Computed values

r2SCAN+D3(BJ) gives SbBP2 (space group P3m1, No. 156) a volume of 17.6 Å³ per atom.
GGA-PBEsol predicts that GaAl3O6 (space group Cm) (+0.75% biaxial strain in the (001) plane) has a volume of 9.9 Å³ per atom.
PW91 predicts that NiPd2PtSi4 (space group Pm, No. 6) ((001)-plane biaxial strain: -1.6%) has a volume of 14.4 Å³ per atom.
GGA-PBE predicts that HfSi2O6 (space group C2, No. 5) has a volume of 16.2 Å³ per atom.
PET-OMAD-S (machine-learned potential) predicts that GeSc2Se2Te2 (space group C2, No. 5) (C2-ordered) has a volume of 25.5 Å³ per atom.
r²SCAN gives Mg2HfNbO6 (space group P4/mmm) a volume of 12.9 Å³ per atom.
GGA-PBE predicts that Mn5Pd10In4Sb (space group R-3m) has a volume of 16.6 Å³ per atom.
GGA-PBEsol predicts that Ga2CuLiSe4 (space group I-4, No. 82) has a volume of 22.4 Å³ per atom.
MACE-MPA-0 (machine-learned potential) predicts that SnHfCd2O6 (space group P4/mmm, No. 123) has a volume of 13.4 Å³ per atom.
When unstrained CuGaSe2 (I-42d) is measured, the volume is 21.76 Å³/atom (293 K, diffraction). PET-OMAD-S+D3(BJ) (machine-learned potential) predicts that chalcopyrite CuGaSe2 (space group I-42d) (-1.5% biaxial strain in the (001) plane) has a volume of 20.6 Å³ per atom.
Experiment gives AsO2 (Pnma) a volume of 13.63 Å³/atom (diffraction). MACE-MPA-0 (machine-learned potential) gives AsO2 (space group P42/mnm) a volume of 11.3 Å³ per atom.
PET-MAD-S 1.6 (machine-learned potential) gives TaZrC2 (space group P4/mmm, No. 123) ((001)-plane biaxial strain: +0.8%) a volume of 12.2 Å³ per atom.
revTPSS gives Ni3TaGeSi3 (space group Pm, No. 6) ((001)-plane biaxial strain: -0.75%) a volume of 13.0 Å³ per atom.
SCAN predicts that ZrAl2CaO6 (space group P4/mmm, No. 123) has a volume of 9.7 Å³ per atom.
GGA-PBE predicts that Al4GaP3As2 (space group Imm2, No. 44) ((001)-plane biaxial strain: +3%) has a volume of 22.6 Å³ per atom.
GGA-PBEsol gives FeLi3N2 (space group Ibam, No. 72) (uniaxial strain ε = -1.2% along [010]) a volume of 8.5 Å³ per atom.
SevenNet-l3i5 (machine-learned potential) predicts that HfTiSr2O6 (space group P4/mmm, No. 123) has a volume of 13.2 Å³ per atom.
SevenNet-0+D3(BJ) (machine-learned potential) predicts that NbScAs2 (space group P-6m2, No. 187) (P = 2.5 GPa) has a volume of 18.2 Å³ per atom.
MACE-MPA-0 (machine-learned potential) predicts that Sr2HfRuO6 (space group C2/m) has a volume of 13.3 Å³ per atom.
GGA-PBE gives Al2ScLuO6 (space group R3, No. 146) a volume of 10.3 Å³ per atom.
GGA-PBE gives Nb2TaN3 (space group C2/m, No. 12) (P = 5 GPa) a volume of 10.7 Å³ per atom.
MACE-MPA-0+D3(BJ) (machine-learned potential) gives Al4PAsSb2 (space group Cm, No. 8) ((100)-plane biaxial strain: -1%) a volume of 24.4 Å³ per atom.
GFN1-xTB (tight binding) predicts that VMo3S8 (space group Pmm2, No. 25) ((010)-plane biaxial strain: +0.5%) (remark: doubtful: it relaxed to a cell whose proportions differ from the given one's by over 8%) has a volume of 17.3 Å³ per atom.
rVV10 predicts that MoSSe (space group P3m1, No. 156) has a volume of 19.7 Å³ per atom.